{"formula": "CaHgO₂", "sg": "R3̄m, no. 166", "xc": "HSE06", "atomic volume [Å^3/atom]": 17}
{"formula": "Hf₃NZr₃", "sg": "R3̄, no. 148", "xc": "PBEsol", "atomic volume [Å^3/atom]": 19}
{"formula": "Cu₃LiS₄Zr", "sg": "P4̄3m, no. 215", "xc": "HSE06", "atomic volume [Å^3/atom]": 20}
{"formula": "rubidium copper trifluoride", "sg": "C2/c, no. 15", "xc": "r2SCAN", "atomic volume [Å^3/atom]": 16}
{"formula": "Br₂CaITl", "sg": "Pnma, no. 62", "xc": "r2SCAN+rVV10", "atomic volume [Å^3/atom]": 35}
{"formula": "Fe₆Ge₆Mg", "sg": "P6/mmm, no. 191", "xc": "PBE", "atomic volume [Å^3/atom]": 14, "experimental value": "volume = 13.76 Å³/atom (diffraction)"}
{"formula": "BrCdF", "sg": "Pmmn, no. 59", "xc": "r2SCAN+rVV10", "atomic volume [Å^3/atom]": 23}
{"formula": "AgF₆GaTl₂", "sg": "R3̄, no. 148", "xc": "r2SCAN", "atomic volume [Å^3/atom]": 16}